compound & symmetry & case & method & remark & result & experimental value \\
\hline
Ag$_{3}$AuZn$_{2}$O$_{8}$ & No. 2 & - & HSE06 & - & calculated band-gap energy 2.11 eV & - \\
LaAlSe$_{2}$ & No. 8 & - & GW (G0W0@r²SCAN) & - & median photon energy of the optical transitions 4.932 eV & - \\
Zn$_{2}$VSe$_{4}$ & No. 82 & (001)-plane biaxial strain: +2.4% & r2SCAN & - & lattice parameter along the a axis 5.709 Å; c 10.65 Å; mass density 4.761 g/cm3; mean nearest-neighbour distance 2.392 Å; minimum distance from V to its nearest neighbors 2.361 Å; maximum distance from V to its first-shell neighbors 2.361 Å & - \\
Y$_{2}$Fe$_{3}$RuGe$_{4}$ & No. 21 & - & PBEsol & - & D(E) averaged from about 0.2 eV below to about 0.2 eV above E$_{F}$ 0.917 states/eV per atom; spin polarization ratio near the Fermi energy -41.05 %; maximum local spin moment 0.882 Bohr magnetons & - \\
TiCo$_{6}$Ge$_{6}$ & No. 191 & - & HSE06 & doubtful: it includes the strain energy of another functional's geometry & E$_{form}$ -0.05 eV per atom & - \\
Rb3CrH6 & Fm-3m & - & HSE06 & - & frequency of the lowest Γ-point optical mode (negative values denote imaginary frequencies) 67.29 1/cm & - \\
rock-salt YN & - & uniaxially strained by +0.75% along [001] & LDA & - & strain-induced change in total energy 0.809 meV per atom; uniaxial stress (tension positive) 2.451 GPa & - \\
Ga$_{2}$Al$_{2}$N$_{3}$P & No. 160 & (0001)-plane biaxial strain: -0.5% & PET-MAD-S 1.6 (machine-learned potential) & - & volume 12.6 Å³/atom & - \\
Sr$_{2}$LuSbO$_{6}$ & No. 12 & - & MACE-MPA-0 (machine-learned potential) & - & B$_{0}$ 137 GPa & - \\
β-BeO & - & uniaxially strained by -3% along [100] & r2SCAN & - & volume 7.0 Å³/atom & unstrained BeO (P42/mnm): volume 6.97 Å³/atom (diffraction) \\
Nb2Mo2S5Se3 & P3m1 & at 3 GPa & r²SCAN+D3(BJ) & doubtful & c 23.19 Å & - \\
B$_{4}$P$_{3}$As & No. 156 & shear strain of +2.4% between the [11-20] and [1-100] directions & HSE06 & - & calculated minimum direct band gap 3.072 eV & - \\
Cu$_{2}$CaGeTe$_{4}$ & No. 42 & - & PBEsol & - & volume 29.6 Å³/atom & - \\
In$_{3}$GaAs$_{2}$Sb$_{2}$ & No. 38 & - & N12 & - & volume 29.9 Å³/atom & - \\
LiIn5S4Se4 & P-42m & -2% uniaxial strain along [110] & r2SCAN & - & mean lateral strain ε$_{lat}$ 0.560 % & - \\
CaPt$_{2}$GaPb & No. 129 & (001)-plane biaxial strain: -1.6% & optB88-vdW & - & D(E) averaged from about 0.2 eV below to about 0.2 eV above E$_{F}$ 0.474 states/eV per atom & - \\